DFT results

monoclinic TiGe₂O₆ (space group C2, No. 5), (001) slab, 5.8 Å film
functional: HSEsol
electron affinity: 4.21 eV

beta-tin-type indium antimonide, (100) slab, 8.7 Å film
functional: DFT (PBEsol)
density of states within about 0.2 eV of the Fermi level: 0.393 states/eV per atom

antifluorite sodium sulfide (space group Fm-3m, No. 225), neutral V_{S} defect, 48-atom cell, S-rich
functional: SevenNet-l3i5 (machine-learned potential)
formation energy: 2.77 eV

monoclinic Ti₃Zr₃Pb₆O₁₇Cl (space group Cm, No. 8)
functional: DFT (PBEsol)
lattice constant a: 12.13 Å
lattice constant b: 7.942 Å
lattice constant c: 9.231 Å

cubic Cr₂MgSe₄ (space group Fd-3m, No. 227)
functional: DFT (LDA)
magnetic moment: 0.86 μB per atom

cubic GaAl₃P₄ (space group P-43m, No. 215)
functional: GW (G0W0@PBE)
calculated band gap: 2.21 eV

trigonal TiMnP₂ (space group P-3m1, No. 164)
functional: RPBE
density of states within about 0.4 eV of the Fermi level: 0.692 states/eV per atom
spin polarisation near the Fermi level: -12.67 %
largest spin moment on one atom: 2.393 μB

trigonal TaGeSi (space group P3₂12, No. 153)
functional: DFT (PBEsol)
volume: 15.1 Å³ per atom

hexagonal In₂Na (space group P6/mmm, No. 191), (10-11) slab, 13.8 Å film
functional: PBE+D3
density of states within about 0.2 eV of the Fermi level: 0.447 states/eV per atom

pyrite-type MgTe2 (space group Pa-3)
functional: DFT (r2SCAN)
hole mass (harmonic mean over directions): 0.563 m_e

BiSbSeTe2 (space group R3m), Zn substituting for Sb, 1 in 7
functional: rev-vdW-DF2
lattice constant a: 4.252 Å
lattice constant c: 30.38 Å
mean distance from the doped site to its 6 nearest neighbours: 3.094 Å
change in volume per atom: -0.912 %

fergusonite LaNbO4 (space group C2/c), neutral O vacancy (4-fold site), 24-atom cell
functional: HSE06@PBE
calculated widest gap near the Fermi level: 3.554 eV
calculated gap between filled and empty levels: 1.810 eV
observed: LaNbO4 (C2/c): optical gap 4.35 eV (from a fit that allows for excitons, at an unstated temperature, by diffuse reflectance, on a powder)

tetragonal RuSrBaO₄ (space group I4mm, No. 107), (100) slab, 9.7 Å film
functional: DFT (PBEsol)
density of states within about 0.2 eV of the Fermi level: 0.687 states/eV per atom

tetragonal TiCdCu₂S₄ (space group I-42m, No. 121)
functional: DFT (PBEsol)
lattice constant a: 5.437 Å
lattice constant c: 10.55 Å

hexagonal Ga₃NO₃ (space group P6₃/m, No. 176), (0001) slab, 7.8 Å film
functional: DFT (PBEsol)
calculated band gap: 0.71 eV

tetragonal diiron silicide (Fe₂Si) (space group I4/mmm, No. 139)
functional: DFT (PBEsol)
magnetic moment: 0.76 μB per atom

hexagonal close-packed lead
functional: DFT (PBE)
density of states within about 0.2 eV of the Fermi level: 0.594 states/eV per atom
mean Fermi velocity: 9.980 10⁵ m/s

orthorhombic lanthanum tantalate, neutral Hᵢ defect, 24-atom cell, from the pure elements
functional: DFT (PBEsol)
formation energy: 1.21 eV

CuPt-ordered In₂PAs (space group R3m, No. 160), neutral In_{P} defect, 28-atom cell
functional: DFT (PBE)
remark: doubtful: the moment doesn't fit the electron count, so bands are partly filled on this k-mesh
net spin moment of the cell: 1.245 μB
largest spin moment on one atom: 0.158 μB

orthorhombic AsSbSe₃ (space group Pnma, No. 62), neutral V_{As} defect, 40-atom cell
functional: rVV10
remark: doubtful: the moment doesn't fit the electron count, so bands are partly filled on this k-mesh
net spin moment of the cell: 0.685 μB
largest spin moment on one atom: 0.123 μB

Cd (space group I4/mmm)
functional: DFT (r2SCAN)
volume: 22.2 Å³ per atom
observed: Cd (P63/mmc): volume 21.59 Å³/atom (diffraction)

MgCd (space group Pmma), Hg substituting for Cd, 1 in 16
functional: DFT (PBE)
mean distance from the doped site to its 12 nearest neighbours: 3.128 Å
change in volume per atom: -0.049 %

monoclinic W₂TaSi₆ (space group C2/m, No. 12)
functional: r²SCAN+SOC
density of states within about 0.2 eV of the Fermi level: 0.227 states/eV per atom

CuS2 (space group Pa-3)
functional: DFT (r2SCAN)
density of states within about 0.4 eV of the Fermi level: 0.498 states/eV per atom

trigonal TaSi₃C₂Ge₂ (space group P3m1, No. 156), (11-20) slab, 5.1 Å film
functional: DFT (PBEsol)
work function: 4.59 eV

tetragonal AgAl₃Co₈Ta₄ (space group I4/mmm, No. 139)
functional: PET-OMat-S (machine-learned potential)
volume: 13.4 Å³ per atom

tetragonal TiHfGe₂O₈ (space group I-4m2, No. 119), Sb_{Ge} defect (site 1 of 2), 1 in 4
functional: DFT (PBE)
calculated widest gap near the Fermi level: 0.985 eV
calculated gap between filled and empty levels: 0.000 eV

orthorhombic SnAg₂BaS₄ (space group I222, No. 23), (001) slab, 12.5 Å film
functional: DFT (PBE)
calculated band gap: 0.91 eV
observed: bulk SnAg2BaS4 (orthorhombic, I222): band gap 1.77 eV (single crystal)

ZrTiN2 (space group R-3m)
functional: DFT (PBEsol)
remark: doubtful: it includes the strain energy of another functional's geometry
formation energy: -1.91 eV per atom

rhombohedral GeBi₂Te₄ (space group R3m, No. 160)
functional: hybrid DFT (HSE06)
remark: doubtful: the step to a band edge, which was taken from another method's bands, may not hold here
calculated band gap: 0.40 eV
observed: GeBi2Te4 (R-3m): band gap 0.2 eV (0 K)

Ga2PAs (space group Pmn21)
functional: DFT (r2SCAN)
volume: 21.4 Å³ per atom

monoclinic yttrium niobate (YNbO₄) (space group P2/c, No. 13), (001) slab, 7.9 Å film
functional: HSE06@PBE
calculated smallest direct gap: 5.714 eV
observed: bulk YNbO4 (monoclinic fergusonite, C2/c): band gap 4.56 eV (powder, 300 K, diffuse reflectance)